Calculations on Sr₄Hf₃TiO₁₁ (#6) with PBEsol+DMFT yield a largest lasting moment of a d shell in the paramagnet of 0.310 μB, a largest instantaneous moment of a d shell of 1.267 μB and a mass enhancement of the quasiparticles of 1.304.
With r²SCAN, we obtain for NbWGe₂Si₂ (#12) (2.5 GPa) a lattice constant a of 8.732 Å, a lattice constant b of 3.282 Å, a lattice constant c of 6.583 Å, a density of 9.067 g/cm³ and a mean distance to the nearest neighbour of 2.658 Å.
Calculations on SrAgAsS₄ (#82) with r2SCANh yield a theoretical smallest direct gap of 2.891 eV.
Calculations on Y₂AuZn (#225) with rev-vdW-DF2 yield a volume of 22.6 Å³/atom.
Calculations on ordered HfSe₁.₈Te₀.₂ (#156) with rev-vdW-DF2 yield a volume of 25.3 Å³/atom.
Calculations on Ta4Pt5Pd (P4/mmm) (+4.5% uniaxial strain along [100], other dimensions held) with MS-PBEl yield a density of states within about 0.2 eV of the Fermi level of 0.732 states/eV per atom.
With GGA-PBEsol, we obtain for ordered SrZr₀.₅Ti₀.₅O₃ (#12) (remark: doubtful) a hole mass (harmonic mean over directions) of 2.086 m_e.
With r²SCAN, we obtain for Cu₄PtNi (#6) a mean distance from the Cu site to its 12 nearest neighbours of 2.571 Å.
With v2-sregTM, we obtain for Ti2HfVN4 (R3m) a density of states within about 0.2 eV of the Fermi level of 0.477 states/eV per atom.
With HSEsol, we obtain for Co₅Ni (#65) a volume of 10.9 Å³/atom.
With MACE-MPA-0 (machine-learned potential), we obtain for ordered Ta₀.₅Nb₀.₅Mo (#47) a bulk modulus of 250 GPa.
Calculations on HfTiCoIn (#99) with PBEsol+SOC yield a density of states within about 0.2 eV of the Fermi level of 1.243 states/eV per atom, a largest spin moment on one atom of 0.386 μB and a largest orbital moment on one atom, in size of 0.024 μB.
Calculations on Ti₃Ga₃Al₂ (#47) with HSE yield a density of states within about 0.2 eV of the Fermi level of 0.390 states/eV per atom, a shear modulus (Hill average) of 83.91 GPa, a Young's modulus (Hill average) of 203.8 GPa, a Poisson's ratio (Hill average) of 0.215, a longitudinal speed of sound in a polycrystal of 6.532 km/s and a transverse speed of sound in a polycrystal of 3.938 km/s.
With GGA-PBEsol, we obtain for MgAu₄As₂ (#136) (with the lattice vectors of MgAu₄P₂) a density of states within about 0.4 eV of the Fermi level of 0.194 states/eV per atom.
With GGA-PBEsol, we obtain for GaVO₄ (gallium vanadate) (#63) (with the lattice vectors of AlVO₄) (remark: doubtful) a hole mass (harmonic mean over directions) of 1.422 m_e.
With HSE, we obtain for Cu3Sn (P63/mmc) a volume of 14.4 Å³/atom. In the lab, Cu3Sn (Cmcm) shows a volume of 14.29 Å³/atom (293 K, diffraction).
Calculations on SrMg₆Al₂ (#123) (under biaxial strain of +0.75% in the (001) plane) with TM yield a volume of 23.8 Å³/atom.
With HSE06+D3(BJ), we obtain for C₈H₇ClO₂Ru (#2) (+3% equibiaxial strain in (001), other strain components zero) a theoretical band gap of 4.00 eV.
Calculations on C₁₆H₂₈N₂O₂Hg (#5) with r2SCAN+rVV10 yield an energy of formation of -0.19 eV/atom.
Calculations on PtCo₄Ni₃ (#25) (under biaxial strain of +1% in the (010) plane) with PBEsol+DMFT yield a largest lasting moment of a d shell in the paramagnet of 1.233 μB, a largest instantaneous moment of a d shell of 1.746 μB and a mass enhancement of the quasiparticles of 2.626.
With optPBE-vdW, we obtain for BaCrF6 (Fm-3m) (spins up-up-down) a net moment of 0.08 μB/atom.
Calculations on UFe4C4 (I4/m) with SevenNet-l3i5 (machine-learned potential) (remark: without LO-TO splitting) yield a top optical phonon of 624 cm-1.
Calculations on InGaMgO4 (R3m) (+1.6% biaxial strain in the (0001) plane, other dimensions held) with optB88-vdW yield an energy relative to the unstrained cell of 6.506 meV/atom and a mean in-plane stress, positive in tension of 5.064 GPa.
With GGA-PBEsol, we obtain for Ca₃HgO (#221) a bulk modulus of 55 GPa.
With r2SCAN+D3(BJ), we obtain for SnPt₃Te₈ (#12) a volume of 26.3 Å³/atom.
Calculations on VSe (vanadium monoselenide) (#194) with WC (remark: not the ground state) yield a density of states within about 0.2 eV of the Fermi level of 0.944 states/eV per atom, a mean Fermi velocity of 2.386 10⁵ m/s, a spin polarisation near the Fermi level of 57.05 % and a largest spin moment on one atom of 2.202 μB.
With r²SCAN, we obtain for Ti₆GaSn (#25) a volume of 17.1 Å³/atom.
Calculations on UAg₂ (#63) with SevenNet-0 (machine-learned potential) yield a bulk modulus of 74 GPa.
With EAM (force field), we obtain for Ti₅MoCo₄ (#123) (under biaxial strain of +0.75% in the (001) plane) an energy relative to the unstrained cell of 0.447 meV/atom and a mean in-plane stress, positive in tension of 0.670 GPa.
Calculations on Fe2MnPd (Fm-3m) (at 20 GPa) with GGA-PBEsol (remark: doubtful) yield a net moment of 1.71 μB/atom.
With HSE, we obtain for Cs₃VO₄ (cesium orthovanadate) (#44) a density of 4.354 g/cm³, a mean distance to the nearest neighbour of 2.139 Å, a lattice constant a of 6.407 Å, a lattice constant b of 8.929 Å, a lattice constant c of 6.848 Å and a mean distance from the V site to its 4 nearest neighbours of 1.710 Å.
Calculations on InSb (indium(III) antimonide) (#63) with PET-OMAD-S (machine-learned potential) yield a volume of 27.2 Å³/atom. Experimentally, InSb (F-43m) has a volume of 33.85 Å³/atom (diffraction).